First-principles data

hcp calcium, hexagonal close-packed starting structure by DFT (LDA) -> basal-plane resistivity scaling figure of merit (ρ0λ) 31.69 10⁻¹⁶ Ω m², c-axis resistivity–mean free path product 13.96 10⁻¹⁶ Ω m², energy relative to fcc 9.12 meV per atom
bcc tantalum, biaxial ε∥ = +1%, (001) plane by DFT-r2SCAN -> basal-plane resistivity scaling figure of merit (ρ0λ) 4.464 10⁻¹⁶ Ω m², c-axis resistivity–mean free path product 4.215 10⁻¹⁶ Ω m², total energy per atom referenced to zero strain 3.020 meV per atom, mean biaxial stress (tension positive) 2.578 GPa
AlB3N4 (space group P-43m, cubic), [110], [001] shear strain component = +3.38% by PBEsol on HSE06 bands with spin–orbit coupling -> μn (directional avg., T = 300 K) 730.3 cm²/Vs, hole mobility μh at 300 K (averaged over directions) 231.1 cm²/Vs
cesium bromide (space group Pm-3m, cubic), using the CsCl cell parameters by PET-OMAD-S (machine-learned potential) -> polycrystalline P-wave velocity 3.046 km s⁻¹, aggregate shear-wave velocity VS 1.692 km s⁻¹, elastic Debye temperature θD 173.9 K; vs lab value: unstrained CsBr (CsCl structure, Pm-3m): longitudinal speed of sound 2.464 km/s (polycrystal, derived from elastic constants and density, VRH average); unstrained CsBr (CsCl type, Pm-3m): transverse speed of sound 1.413 km/s (single crystal, 286 K, Hill average of single-crystal constants, ultrasonic pulse), Debye temperature 151 K (298 K)
Cu2RhPt (space group I4/mmm, tetragonal), using the Ru2RhPt cell parameters by WC+SOC -> density of states N(E) averaged over approximately EF ± 0.2 eV 1.408 states/eV per atom, mean Fermi velocity ⟨vF⟩ 2.498 10⁵ m/s
rock-salt PbTe (space group Fm-3m) by DFT-PBEsol -> volume per atom 33.4 A^3/atom; vs lab value: volume 33.36 Å³/atom (120 K, diffraction)
cubic boron nitride, biaxial ε∥ = -1%, (111) plane by DFT-PBE -> theoretical min. direct gap 8.578 eV; vs lab value: BN (hexagonal (h-BN), P63/mmc): smallest direct gap 6.4 eV (film, 300 K, photocurrent spectroscopy)
rocksalt magnesium sulfide (space group Fm-3m, cubic) by DFT-PBE -> modulus of rigidity (Hill average) 52.25 GPa, VRH Young's modulus 127.2 GPa, elastic constant C11 140.7 GPa, elastic constant C12 41.87 GPa, elastic constant C44 54.23 GPa
TiZrN2 (space group P-6m2, hexagonal), using the HfZrN2 cell parameters by DFT-r2SCAN -> intrinsic resistivity at 300 K 37.1 μΩ·cm
gallium antimonide, +2.25% uniaxial deformation along [111] by DFT-PBEsol -> modulus of rigidity (Hill average) 30.12 GPa, VRH Young's modulus 74.90 GPa, total energy per atom referenced to zero strain 3.788 meV per atom, σ (uniaxial, tension positive) 2.033 GPa, VRH Poisson's ratio 0.243, polycrystalline P-wave velocity 4.016 km s⁻¹; vs lab value: unstrained GaSb (F-43m): Young's modulus 85 GPa (polycrystal, 298 K), Poisson's ratio 0.248 (isotropic average of measured elastic constants), longitudinal speed of sound 4.26 km/s (298 K); unstrained GaSb (zincblende, F-43m): shear modulus 35.4 GPa (isotropic polycrystal average)
Ru3Ag (space group P4/mmm, tetragonal) by DFT-PBEsol -> bulk modulus K 248 GPa
BaMg2Sb2 (space group P-3m1, trigonal) by DFT-PBEsol -> volume per atom 31.6 A^3/atom; vs lab value: volume 31.92 Å³/atom (diffraction)